We ran rigid-ion Morse (force field) on calcio-olivine (calcium orthosilicate) and found that its volume per atom is 13.9 Å³/atom. As measured, Ca2SiO4 (Pnma) has a volume of 13.72 Å³/atom (diffraction). When CuO4P in I-4 is calculated with PET-MAD-S 1.6 (machine-learned potential), the volume per atom is 12.0 Å³/atom. When BiGa5P4 in R3m is calculated with HSE06, the volume per atom is 22.4 Å³/atom. We ran MACE-MPA-0+D3(BJ) (machine-learned potential) on BiMgO3 in R3 and found that its volume per atom is 12.7 Å³/atom. We ran revTPSS on L12 MnNi3 and found that its volume per atom is 10.8 Å³/atom. In the lab, it shows a volume of 11.60 Å³/atom (diffraction). We ran r2SCAN on KNbO3 in Amm2 (+1.6% biaxial strain in the (010) plane) and found that its volume per atom is 13.3 Å³/atom. Experiment gives unstrained KNbO3 (Amm2) a volume of 12.94 Å³/atom (diffraction). When Co2C in Pnnm (-1.5% biaxial strain in the (001) plane) is calculated with PBEsol, the volume per atom is 8.6 Å³/atom. When unstrained Co2C (Pnnm) is measured, the volume is 9.38 Å³/atom (diffraction). We ran SevenNet-0 (machine-learned potential) on Co2FeAl in Fm-3m and found that its volume per atom is 11.6 Å³/atom. When Al2BrIS2 in Pmm2 is calculated with r2SCAN+D4, the volume per atom is 24.5 Å³/atom. We ran r2SCAN-L on SiTa in Pnma and found that its volume per atom is 15.2 Å³/atom. We ran r2SCAN on CdO2Rb2 in I4/mmm and found that its volume per atom is 24.5 Å³/atom. When CaCo2GeSi in I4mm is calculated with LAK, the volume per atom is 15.7 Å³/atom.